Calculated properties

Experimentally, YMnO3 (P63cm) has a = 6.149, c = 11.363 Å (hexagonal, 300 K, neutron powder diffraction). HSEsol gives hexagonal YMnO3 (P63cm) a lattice constant a of 6.067 angstrom and a c lattice constant of 11.316 angstrom.
In experiments on YRh2 (Fd-3m), a = 7.459 Å (diffraction). DFT-PBEsol predicts that cubic Laves phase YRh2 has a lattice constant a of 7.444 angstrom.
In experiments on InAs (F-43m), the electronic permittivity is 11.7. HSE06+D3 predicts that InAs has a high-frequency dielectric constant ε∞ of 11.3.
As measured, SnCl2 (Pnma) has a band gap of 3.9 eV. HLE17 gives cotunnite-type SnCl2 (Pnma) (geometry from r2SCAN plus rVV10 nonlocal correlation) a computed lowest direct bandgap of 4.15 eV.